Calculated properties

formula, symmetry, functional, calculated energy gap [eV], experimental value
Co₂AlRh₃S₈, P4₃32, hybrid DFT (HSE06), 1.65, -
Cs2AgTaTe4, Fddd, hybrid DFT (HSE06), 1.73, -
Hg₂GeTe₄, I4̄, DFT (r2SCAN), 0.43, "band gap 0.4 eV (polycrystal, Goldsmid-Sharp estimate from the measured Seebeck maximum)"
Zn₁₀Si₉As₁₄P₂Te₄, C2, r²SCANh, 1.92, -
TlBaPbBiAsF5, P3m1, hybrid DFT (HSE06), 1.03, -
Zr₃TiSbTe₃, P6̄m2, DFT (r2SCAN), 0.00, -
YZr₂Co₂NiSb₃, P3m1, DFT (r2SCAN), 0.69, -
LiLuF₄, P4/nbm, hybrid DFT (HSE06), 9.60, "LiLuF4 (scheelite, I41/a): band gap 11.0 eV"